Computed values

compound; space group; case; functional; remark; result; measured
InNbTiC; P-6m2, #187; C-site Cl (Cl_C), substitution level 1/8; DFT (PBE); -; substitution energy 2.82 eV; -
Co3Ti2GeSi3; Amm2, #38; -; DFT (PBE); -; density of states within about 0.4 eV of the Fermi level 0.767 states/eV per atom; -
Fe2SSe; -; 2D form; WC; -; work function 4.86 eV; -
(11-20)-oriented AlInN2 surface; R3m, #160; 5.0 Å thick; DFT-LDA; -; electron affinity 4.60 eV; -
(010)-oriented Ga-I surface; -; 15.3 Å thick; DFT-LDA; doubtful; density of states within about 0.2 eV of the Fermi level 0.464 states/eV per atom; -
TiSi; Cmmm; -; SevenNet-l3i5 (machine-learned potential); -; volume 14.7 Å³/atom; -
SnTaS2Se2; Pm, #6; 2D form, 1 monolayer; PBE+D3(BJ); -; density of states within about 0.2 eV of the Fermi level 0.429 states/eV per atom; -
(0001)-oriented t-Te surface; -; 11.9 Å thick; DFT (r2SCAN); -; ionization energy 5.35 eV; Te (P3121): ionisation energy = 4.9 eV (photoemission threshold)
(11-20)-oriented wurtzite CuCl surface; P63mc, #186; 7.4 Å thick; DFT (PBEsol); -; theoretical smallest direct gap 1.356 eV; bulk CuCl (F-43m): band gap = 3.4 eV
Ni2Co2Ru; R-3m, #166; Ni-site Mn (Mn_Ni), Mn doping level: 12.5%; AM05; -; "density of states within about 0.4 eV of the Fermi level 1.346 states/eV per atom; spin polarisation near the Fermi level -28.88 %; net spin moment of the cell 18.66 μB; largest spin moment on one atom 2.667 μB"; -
Sn2S3Se; P3m1, #156; S-site N (N_S) (site 1 of 3), substitution level 1/12; B3LYP; -; "net spin moment of the cell 1 μB; largest spin moment on one atom 0.591 μB"; -
CdCl2; R-3m; -; HSE06@PBE; -; theoretical band gap 4.75 eV; band gap = 6.4 eV (single crystal, near-normal-incidence reflectance)
PdPt5Ge3; Amm2; (010) surface, 5.8 Å film; DFT (PBEsol); -; work function 5.12 eV; -
In3GaP4; P-43m; -; DFT (PBEsol); doubtful; "mean electronic relative permittivity 11.78; long-wavelength refractive index (mean over directions) 3.432"; -
Rh; -; (111)-oriented film, ~11 Å thick, outermost Rh replaced by Au; DFT (PBEsol); -; work function 5.29 eV; -
(10-10)-oriented hcp La surface; -; 15.9 Å thick; DFT (PBEsol); -; theoretical band gap 0.00 eV; bulk La (Fm-3m): band gap = 0 eV (a metal, no gap)
Na2TaNbO6; R3; -; DFT (PBEsol); -; mean electron mass 0.71 m_e; -
(001)-oriented MoW2 surface; I4/mmm, #139; 18.9 Å thick; DFT (PBEsol); -; surface energy 4.37 J/m2; -
4H-SnS2; -; -; hybrid DFT (HSE06); -; theoretical band gap 1.92 eV; band gap = 2.22 eV (4-layer polytype, optical absorption)
NbFeBa2O6; Amm2, #38; -; DFT (PBE); not the ground state; "lattice constant a 8.424 Å; lattice constant b 5.708 Å; lattice constant c 5.711 Å"; -
(001)-oriented orthorhombic PtGe surface; -; 6.1 Å thick; DFT (r2SCAN); -; "mean distance to the nearest neighbour 2.508 Å; distance between the film's outermost nuclei 5.162 Å; shortest distance between two atoms 2.481 Å"; -
BaZnF4; Cmc21; (010) surface, 14.6 Å film; r2SCAN+D3(BJ)-ATM; -; surface energy 0.43 J/m2; -
Na3In; I4/mmm; -; MACE-MPA-0 (machine-learned potential); doubtful: it relaxed to a cell whose proportions differ from the given one's by over 8%; energy of formation -0.07 eV/atom; -
(110)-oriented AlCoFeV surface; F-43m, #216; 4.0 Å thick; SevenNet-l3i5 (machine-learned potential); -; surface energy 2.17 J/m2; -